Calculated properties

Q: What does PBE+U give for trigonal FeMgLiF6 (P-31c)?
A: The volume is 11 A^3/atom.

Q: What does PBEsol give for titanium dioxide-II?
A: The volume is 10 A^3/atom.
In experiments on TiO2 (P42/mnm), the volume is 10.39 Å³/atom (diffraction).

Task: estimate the PBE result for SrBaHf2O6 (P4/mmm) (remark: doubtful: it includes the strain energy of another functional's geometry).
Answer: formation enthalpy -3.4 eV atom⁻¹

Task: estimate the PBEsol result for orthorhombic Ti2ZrSi2Ge (Cmmm).
Answer: average DOS within approximately ±0.2 eV of the Fermi level 0.548 states/eV per atom

Q: What does r2SCAN give for orthorhombic VY3O7 (C2221)?
A: The highest spin moment of any atom is 0.000 μ_B.

Q: What does SevenNet-0 (machine-learned potential) give for tetragonal PtCo2Si6 (I4/mmm)?
A: The volume is 14 A^3/atom.

Task: estimate the PET-MAD-S 1.6 (machine-learned potential) result for trigonal SnGe9Si6 (P3m1).
Answer: C44 35.58 GPa

Q: What does PBE give for Ti2Cr3Si (P63/mmc)?
A: The volume is 13 A^3/atom.

Q: What does PBE give for an isolated sheet of ScBiSeTe2 (+1.2% uniaxial strain along the shortest lattice vector)?
A: The conduction band minimum below the vacuum level is 4.7 eV.

Q: What does GFN1-xTB (tight binding) give for monoclinic AlB5N6 (Cm) (remark: doubtful)?
A: The hole effective mass (harmonic mean over directions) is 2.195 m_0.

Q: What does SevenNet-l3i5 (machine-learned potential) give for monoclinic Au2AsPO8 (C2) (+1.5% biaxial strain in (001), no Poisson relaxation)?
A: The E(ε) − E(0) is 1.397 meV atom⁻¹ and the mean in-plane stress (negative in compression) is 0.922 GPa.

Q: What does r2SCAN give for hexagonal GaTi2 (P63/mmc) (pressure: 7.5 GPa)?
A: The computed band gap is 0.0 eV.

Task: estimate the r2SCAN result for tetragonal Cr2TaTiC2 (P4mm) (remark: doubtful: it includes the strain energy of another functional's geometry).
Answer: formation enthalpy -0.5 eV atom⁻¹

Task: estimate the PBE result for ThCr2Si2-type Co2LaP2 (ε_biax = +1% in the (110) plane).
Answer: average DOS within approximately ±0.2 eV of the Fermi level 0.836 states/eV per atom

Task: estimate the PBEsol result for hexagonal Al3Cu (P-6m2).
Answer: volume 15 A^3/atom

Task: estimate the PBEsol result for Ni3Fe (R-3m) (-3.6% uniaxial strain along [0001]).
Answer: magnetic moment 1.1 μ_B/atom
In experiments on unstrained Ni3Fe (Cu3Au type, Pm-3m), the saturation moment per atom is 1.2 μB (ordered, approximate).